DFT results

Ag2 Cd1 S4 Si1 (I-42m) was studied in HISS, where its calculated bandgap energy equals 2.62 eV. As measured, Ag2 Cd1 S4 Si1 (Pmn21) has a band gap of 2.56 eV (powder, diffuse reflectance).